Calculated properties

* yttrium tantalate in I41md, #109: DFT-HSE06 calculated band gap 4.86 eV [measured: YTaO4 (P2/c): optical gap = 5.1 eV (at an unstated temperature, from absorption and luminescence, on a powder)]
* BaCu2HfSe4(001) in I222, #23, d_slab = 12.7 Å: DFT-HSE06 mean distance to the nearest neighbour 2.480 Å, distance between the film's outermost nuclei 11.61 Å, shortest distance between two atoms 2.303 Å
* Ru2CoAl2 in I4/mmm, #139: DFT-r2SCAN largest spin moment on one atom 2.272 μB
* modified-fluorite ruthenium dioxide, C_O center, sublattice concentration 1/16: DFT-HSE06 (remark: doubtful: the cell isn't fully relaxed) substitution energy 4.51 eV
* Ni3AuSb8(0001) in R-3, #148, d_slab = 3.6 Å: DFT-r2SCAN work function 4.33 eV
* Pb2SnSTe2 in P-3m1, (11-20) surface, 8.8 Å film: vdW-DF2 calculated smallest direct gap 0.914 eV
* L12 VPt3, Nb_V center, sublattice concentration 1/8: HSE12s density of states within about 0.4 eV of the Fermi level 0.401 states/eV per atom, spin polarisation near the Fermi level 28.40 %, net spin moment of the cell 9.858 μB, largest spin moment on one atom 1.975 μB
* MoRuCoAl9 in R3, #146, Fe_Co center, sublattice concentration 1/4: DFT-r2SCAN (remark: doubtful: the cells may differ in a second way, such as a distortion that only some of them made, so their differences needn't come from the stated change) substitution energy 0.08 eV
* AgSnMnTe3(010) in P21/m, #11, d_slab = 8.1 Å: HISS (remark: doubtful: it includes the strain energy of another functional's geometry) surface energy 0.23 J/m²
* CsKNa2Te2 in P4mm, neutral Cs vacancy, 24-atom cell, from the pure elements: WC (remark: doubtful: it includes the strain energy of another functional's geometry) formation energy 3.23 eV
* CrRhAs(10-10) in P-62m, #189, d_slab = 22.1 Å: DFT-r2SCAN (remark: not the ground state) calculated band gap 0.00 eV [measured: bulk CrRhAs (P-62m): band gap = 0 eV (a metal, no gap)]
* Ca2Pd3Si in R-3m, neutral Pd vacancy, 24-atom cell: r²SCAN+SOC density of states within about 0.4 eV of the Fermi level 0.341 states/eV per atom
* NbPd5Ag2 in I4/mmm, #139, In_Pd center (next to 4 Ag, 2 Nb and 6 Pd), sublattice concentration 1/20: DFT-PBEsol (remark: doubtful: it relaxed to a cell whose proportions differ from the given one's by over 8%) density of states within about 0.4 eV of the Fermi level 0.495 states/eV per atom
* scandium digermanide(100) in Cmcm, #63, d_slab = 3.9 Å: DFT (LDA) work function 4.34 eV
* CsRbC2O2 in Cmcm, #63: DFT (LDA) (remark: doubtful: it includes the strain energy of another functional's geometry) formation energy -0.97 eV per atom
* In2Ga3PAs4 in Cm, #8, V_As^{0} center (next to 2 Ga and 2 In), 30-atom supercell: r²SCAN+D3(BJ)-ATM calculated widest gap near the Fermi level 0.299 eV, calculated gap between filled and empty levels 0.000 eV